DFT results

We ran rVV10 on B1 calcium oxide (-1.2% equibiaxial strain in (110)) and found that its volume per atom is 13.8 Å³ per atom. In experiments on unstrained CaO (Fm-3m), the volume is 13.94 Å³/atom (298 K, diffraction).
We ran vdW-DF-C09 on monoclinic NiTe$_{4}$Ti$_{2}$ in C2/m, #12 and found that its volume per atom is 22.5 Å³ per atom.
We ran HSE06 on tetragonal AuPdV$_{2}$ in P4/mmm, #123 and found that its c$_{13}$ is 138.2 GPa, its c$_{33}$ is 339.9 GPa, its c$_{44}$ is 121.3 GPa, its isotropic Poisson ratio (VRH) is 0.297, its polycrystalline longitudinal elastic wave velocity v$_{l}$ is 5.402 km/s and its polycrystalline shear wave velocity is 2.903 km/s.
When WMo3S2Se6 in P3m1 is calculated with PBEsol+DMFT, the largest long-lived d-shell local moment in the paramagnetic state is 0.069 Bohr magnetons and the largest instantaneous d-shell magnetic moment is 1.753 Bohr magnetons.
We ran MACE-MPA-0 (machine-learned potential) on rhombohedral BSe$_{2}$Ta$_{2}$ in R$\bar{3}$m, #166 (remark: doubtful: it includes the strain energy of another functional's geometry) and found that its formation energy is -0.79 eV/atom.
When ErSeI in Pmmn (+1% biaxial strain in the (001) plane) is calculated with r2SCAN+D3(BJ) (remark: not the ground state), the maximum local spin moment is 2.849 Bohr magnetons.
When rhombohedral AuF$_{6}$I in R$\bar{3}$, #148 is calculated with r²SCAN, the orientationally averaged effective hole mass (harmonic average) is 0.496 m₀ and the relative energy E$_{rel}$ (reference: Immm structure) is 0.00 meV atom⁻¹.
We ran rSCAN on Ta4W2Mo3 in P-3m1 and found that its calculated E$_{g}$ is 0.00 eV.
We ran PBEsol on hexagonal Al$_{3}$Co in P6$_{3}$/mmc, #194 (uniaxial strain ∥ [0001]: +1.5%) and found that its volume per atom is 13.9 Å³ per atom.
When cubic AlCr in Fd$\bar{3}$m, #227 (-1.5% equibiaxial strain in (110)) is calculated with HISS, the calculated min. direct gap is 2.100 eV and the maximum local spin moment is 3.260 Bohr magnetons.
We ran MACE-MPA-0 (machine-learned potential) on tetragonal FePdPt$_{4}$Sb in P4/mmm, #123 and found that its volume per atom is 16.9 Å³ per atom.
When tetragonal As$_{4}$Pb$_{2}$SiSn in I$\bar{4}$, #82 is calculated with HSE06, the calculated E$_{g}$ is 0.39 eV.
We ran PBEsol on tetragonal MnNi$_{2}$PtW$_{2}$ in P4mm, #99 (remark: not the ground state) and found that its volume per atom is 13.1 Å³ per atom.
When ZrCoNiZn in F222 is calculated with WC, the density of states within about 0.2 eV of the Fermi energy is 0.673 states/eV per atom and the average electron speed at the Fermi level is 3.157 10⁵ m/s.
When monoclinic GeK$_{2}$Rb$_{2}$SiZn$_{2}$ in Cm, #8 is calculated with HSE06, the calculated E$_{g}$ is 0.83 eV.
We ran MACE-MPA-0 (machine-learned potential) on hexagonal InPdPtY in P6$_{3}$mc, #186 and found that its formation energy is -0.91 eV/atom.
We ran HSE06+D3(BJ) on P in Pa-3 and found that its calculated E$_{g}$ is 1.97 eV. Experimentally, P (black phosphorus, Cmce) has a band gap of 0.3 eV (bulk).
When La2Pd2Cd in P4/mbm is calculated with HSE06, the calculated E$_{g}$ is 0.00 eV.
We ran MS1 on trigonal BrClH$_{2}$O$_{2}$PbSr in P3m1, #156 and found that its calculated E$_{g}$ is 3.38 eV.
We ran rMS-RPBEl on hexagonal RbSc$_{2}$Se$_{4}$Tl in P$\bar{6}$m2, #187 and found that its orientationally averaged effective hole mass (harmonic average) is 0.660 m₀.
When CdSc2HfO6 in P-6m2 is calculated with SevenNet-l3i5 (machine-learned potential), the volume per atom is 13.5 Å³ per atom.
When monoclinic Se$_{7}$TeTi$_{2}$Zr$_{2}$ in Pm, #6 is calculated with r2SCAN+D3(BJ), the volume per atom is 24.5 Å³ per atom.
We ran SG4 on In5Ga2N7 in R3m and found that its formation energy is -0.04 eV/atom.
We ran WC on full-Heusler Co$_{2}$MnSn and found that its density of states within about 0.2 eV of the Fermi energy is 0.348 states/eV per atom, its average electron speed at the Fermi level is 5.136 10⁵ m/s, its spin polarisation near the Fermi level is 78.59 % and its maximum local spin moment is 3.149 Bohr magnetons. When it is measured, the ordered moment is 3.6 μB (L2_1, for Mn).